{"formula": "rhombohedral KScPBr", "sg": "R3m", "xc": "r2SCAN meta-GGA", "atomic volume [Å^3/atom]": 26.7}
{"formula": "BaSrHf2O6", "sg": "P4/mmm", "case": "P4/mmm order with 67% unlike pairs", "xc": "MACE-MPA-0 (machine-learned potential)", "atomic volume [Å^3/atom]": 14.5}
{"formula": "hexagonal WN", "sg": "P6₃mc", "case": "biaxial ε∥ = -1.2%, (0001) plane", "xc": "PET-MAD-S 1.6 (machine-learned potential)", "atomic volume [Å^3/atom]": 11.7, "experiment": "unstrained WN (P-6m2): volume 10.23 Å³/atom (diffraction)"}
{"formula": "GeSi2N4", "sg": "P21/m", "xc": "MACE-MPA-0 (machine-learned potential)", "atomic volume [Å^3/atom]": 11.2}
{"formula": "NaLiNbSe2", "sg": "P3m1", "xc": "PET-OMat-S (machine-learned potential)", "atomic volume [Å^3/atom]": 22.5}
{"formula": "calcite-type FeCO₃", "case": "uniaxial [1-100] strain of -1.5%", "xc": "DFT (PBEsol)", "atomic volume [Å^3/atom]": 9.4, "experiment": "unstrained FeCO3 (R-3c): volume 9.76 Å³/atom (diffraction)"}
{"formula": "kesterite Cu₂ZnSnS₄", "case": "uniaxial [001] strain of +1.6%", "xc": "DFT (PBE)", "atomic volume [Å^3/atom]": 20.5, "experiment": "unstrained Cu2ZnSnS4 (I-4): volume 20.02 Å³/atom (293 K, diffraction)"}
{"formula": "antifluorite Mg₂C", "xc": "PET-MAD-S 1.6 (machine-learned potential)", "atomic volume [Å^3/atom]": 13.4}
{"formula": "alpha-CdIn₂Se₄", "case": "biaxial ε∥ = -0.5%, (001) plane", "xc": "MACE-MPA-0 (machine-learned potential)", "atomic volume [Å^3/atom]": 30.7}
{"formula": "yavapaiite-type BaMoP₂O₈", "xc": "DFT (PBEsol)", "atomic volume [Å^3/atom]": 14.3, "experiment": "volume 14.06 Å³/atom (diffraction)"}
{"formula": "orthorhombic SnO", "sg": "Cmc2₁", "xc": "rev-vdW-DF2", "atomic volume [Å^3/atom]": 18.0, "experiment": "volume 19.88 Å³/atom (diffraction)"}
{"formula": "β-NaFeO2-type MgSnN₂", "xc": "DFT-LDA", "atomic volume [Å^3/atom]": 13.6}
{"formula": "ZrTi3O8", "sg": "Cmmm", "xc": "DFT (PBE)", "atomic volume [Å^3/atom]": 11.3}
{"formula": "triclinic K₄PbO₄", "sg": "P-1", "case": "P = 1 GPa", "xc": "r2SCAN meta-GGA", "atomic volume [Å^3/atom]": 20.3, "experiment": "K4PbO4 (P-1) at ambient pressure: volume 20.79 Å³/atom (diffraction)"}
{"formula": "tetragonal Sr₂HfNbO₆", "sg": "P4/mmm", "case": "uniaxial [110] strain of +1.5%", "xc": "DFT (PBE)", "atomic volume [Å^3/atom]": 13.9}
{"formula": "tetragonal SnSi₂", "sg": "I4/mmm", "xc": "DFT (PBE)", "atomic volume [Å^3/atom]": 19.7}
{"formula": "orthorhombic Fe₂PtPdNi₄", "sg": "Pmmm", "xc": "EAM (force field)", "atomic volume [Å^3/atom]": 11.9}
{"formula": "cubic GeTe", "sg": "Fm-3m", "xc": "DFT (PBEsol)", "atomic volume [Å^3/atom]": 25.6, "experiment": "volume 27.16 Å³/atom (diffraction)"}
{"formula": "orthorhombic W₂MoSi₆", "sg": "C222", "case": "biaxial ε∥ = -2%, (001) plane", "xc": "RPBE", "atomic volume [Å^3/atom]": 13.3}
{"formula": "ZnTe", "sg": "F-43m", "xc": "MS2", "atomic volume [Å^3/atom]": 27.9, "experiment": "volume 28.22 Å³/atom (diffraction)"}
{"formula": "LaZn2Pt3", "sg": "Cmmm", "case": "+0.8% uniaxial strain along [010]", "xc": "DFT (PBE)", "atomic volume [Å^3/atom]": 18.7}
{"formula": "tetragonal NbRuCoAl", "sg": "P4mm", "case": "biaxial ε∥ = -2.4%, (001) plane", "xc": "r2SCAN meta-GGA", "atomic volume [Å^3/atom]": 13.5}
{"formula": "cubic Li₈S₃O", "sg": "Pm-3m", "case": "biaxial ε∥ = +0.75%, (001) plane", "xc": "DFT (PBEsol)", "atomic volume [Å^3/atom]": 13.4}
{"formula": "orthorhombic SrPbZr₂O₆", "sg": "Pmm2", "case": "uniaxial [010] strain of +1%", "xc": "SevenNet-l3i5 (machine-learned potential)", "atomic volume [Å^3/atom]": 15.1}